LaAgF4 [P4/mmm] by PET-MAD-S 1.6 (machine-learned potential) → bulk modulus K 72 GPa
SnS2 (tin(IV) sulfide) [R-3m] by rev-vdW-DF2 → atomic volume 23 A^3/atom
Sr2BaAsPO8 [R3m] by LDA (remark: doubtful: it includes the strain energy of another functional's geometry) → E_form -2.9 eV per atom
Pb5ZnS3Te3 [P3m1], with the lattice vectors of Pb5CdS3Te3 by r²SCAN → strong optical absorption onset E_onset at 10 μm⁻¹ 1.638 eV, reflectance at 589 nm 50.43 %, refractive index at 589 nm 5.439, extinction coefficient at 589 nm 1.557, refractive index at 193 nm 1.178, extinction coefficient at 193 nm 1.766
CaAl2As2 [P63/mmc] by PET-OMat-S (machine-learned potential) → elastic constant C44 38.88 GPa, Hill-averaged Poisson ratio 0.209, polycrystalline longitudinal sound velocity 5.740 km s⁻¹, polycrystalline transverse sound velocity 3.480 km s⁻¹, θ_D^el 398.6 K
La2Ni2O7 [Fd-3m] by HISS → min. optical phonon freq. at Γ (imag. as negative) 12.08 1/cm
InCuSe [R-3m] by HSE (remark: doubtful: the average over energy may be far from the value at the Fermi level itself, and can even change the other way) → electronic DOS in a window of about ±0.4 eV centered on the Fermi energy 0.131 states/eV per atom
SrNbPO2 [P4/mmm] by MACE-MPA-0 (machine-learned potential) → elastic constant C44 31.62 GPa, Hill-averaged Poisson ratio 0.310, polycrystalline longitudinal sound velocity 6.234 km s⁻¹, polycrystalline transverse sound velocity 3.271 km s⁻¹, θ_D^el 423.0 K
CdAl2O4 (cadmium aluminate) [P21/m], (001) in-plane biaxial strain of -1% by r²SCAN → distance from cadmium to the furthest atom in its first coordination sphere 2.520 Å, perpendicular strain ε_⊥ along the (001) normal 0.674 %
Ti2NiCd5 [I4/mmm] by MACE-MPA-0 (machine-learned potential) → min. optical phonon freq. at Γ (imag. as negative) 68.66 1/cm
MoRu3Si2 [P4/mmm] by SevenNet-l3i5 (machine-learned potential) → bulk modulus K 288 GPa
rosiaite-type nickel antimonate by r²SCAN → highest spin magnetic moment among all atomic sites 1.718 μ_B [observed: NiSb2O6 (P42/mnm): ordered moment = 1.6 μB (for Ni, 1.5 K, neutron powder diffraction)]
CaCdPH [P63mc], +2% (0001) biaxial strain, out-of-plane dimension fixed by HSE (remark: doubtful: two programs disagree under PBEsol) → m_h* (harmonic average over directions) 0.867 m_0
NaNiO2 (sodium nickelate) [P2/c], with the lattice vectors of NaMnO2 by GGA-PBEsol → average nearest-neighbor distance ⟨d_NN⟩ 1.992 Å, ⟨d⟩ from the Ni site to its 4 NNs 1.874 Å
ScAg2GaS4 [P1] by r²SCAN → atomic volume 23 A^3/atom
K3Na2AuO2Te [P-4m2], (001) in-plane biaxial strain of +2% by HSE → perpendicular strain ε_⊥ along the (001) normal -0.889 %
Mg4Sn3 [Immm], +5.4% shear deformation between [100] and [010] by HSE → electronic DOS in a window of about ±0.2 eV centered on the Fermi energy 0.323 states/eV per atom, ΔE vs. the undeformed cell 3.446 meV/atom, shearing stress (τ) 0.873 GPa
SrLa2Te2F4 [I4/mmm] by r²SCAN → m_h* (harmonic average over directions) 0.466 m_0, Voigt–Reuss–Hill shear modulus 38.75 GPa, isotropic Young's modulus in the Voigt–Reuss–Hill (VRH) scheme 98.31 GPa, elastic constant C11 125.4 GPa, elastic constant C12 50.90 GPa
Sr2BO3Br [P321] by MACE-MPA-0 (machine-learned potential) → E_form -2.8 eV per atom
TaCo4Cu [F-43m] by GGA-PBEsol → atomic volume 11 A^3/atom
Cs2NaMnH6 [P-3m1], (0001) in-plane biaxial strain of +3% by GGA-PBEsol → highest spin magnetic moment among all atomic sites 2.075 μ_B, ΔE vs. the undeformed cell 2.869 meV/atom, average in-plane stress (tensile positive) 0.916 GPa
Sn2BiSbTe5 [P1], P1 ordering, 33% unlike pairs by GGA-PBEsol → total energy with respect to the Cm-ordered phase 0.519 meV/atom
HgBe7S5Se3 [P3m1] by r²SCAN → E_form -0.9 eV per atom
Rb2AgBiBr6 [Fm-3m], -1% uniaxial strain along [111] by PET-OMat-S (machine-learned potential) → ΔE vs. the undeformed cell 0.193 meV/atom, uniaxial tensile stress (negative in compression) -0.166 GPa